Compound; Symmetry; Case; measured; Method; Result
ScZr2In; P4/mmm; -; -; DFT-PBEsol; magnetization M 0.00 Bohr magnetons per atom
HgAl2O4 (mercury aluminum oxide); Fd-3m; -; -; the study of doping limits (r2SCAN, against HSE06's band edges); "n-type doping limit (E_CBM − EF) 0.96 eV; p-type doping limit relative to the valence band maximum 2.27 eV"
Ti4GeN3; P63/mmc; (10-12) surface; -; DFT-r2SCAN; specific surface energy 1.91 J m⁻²
strontium yttrium oxide (SrY2O4); Fd-3m; non-spin-polarized; SrY2O4 (Pnma): density = 5.28 g/cm³ (ceramic, 298 K, bulk density of sintered sample, 98.8% dense); r2SCAN+rVV10; "mass density 4.72 g/cc; cohesive energy 6.79 eV atom⁻¹"
intermetallic Li2CaAg(111) slab; Pnna; -; -; DFT-r2SCAN; vacuum work function 2.85 eV
YNi2Ge3; I4/mmm; -; -; DFT-r2SCAN; mean atomic volume 16.3 Å^3/atom
CaY2O (calcium yttrium oxide); R-3m; -; -; DFT-r2SCAN; energy cost of the most favourable interchange of two atoms of different species 0.26 eV
intermetallic Fe7Ga(100) slab; I4/mmm; slab: large; -; DFT-r2SCAN; DFT-r2SCAN adsorption energy of atomic fluorine -1.38 eV
barium metatantalate (BaTa2O6); P-31m; -; -; DFT-r2SCAN; ΔHf -3.27 eV atom⁻¹
bismuth sulfide (Bi2S3); Pnma; -; volume = 24.91 Å³/atom (diffraction); HSE06+D3; mean atomic volume 23.6 Å^3/atom
wurtzite magnesium selenide; P63mc; -; MgSe (Fm-3m): bulk modulus = 62.8 GPa (powder, energy-dispersive X-ray diffraction under pressure); DFT-r2SCAN; K0 49 GPa
vanadium aluminum carbide MAX phase; -; dilute Se solute; -; DFT-r2SCAN; "E_sol(Se_C) 2.68 eV; heat of solution of selenium on the carbon sublattice at the solubility limit 4.55 eV; relaxation volume of Se on the C site 13.9 Å³"
intermetallic TiTaMo; I4mm; -; -; DFT-r2SCAN; magnetization M 0.00 Bohr magnetons per atom
In4HgTe2Se(10-1) slab; P2/m; -; -; r2SCAN+rVV10; specific surface energy 0.40 J m⁻²
intermetallic YFe2Al; P63/mmc; -; -; DFT-r2SCAN; magnetization M 0.00 Bohr magnetons per atom
Lu2Se2S; R-3m; -; -; rev-vdW-DF2; magnetization M 0.00 Bohr magnetons per atom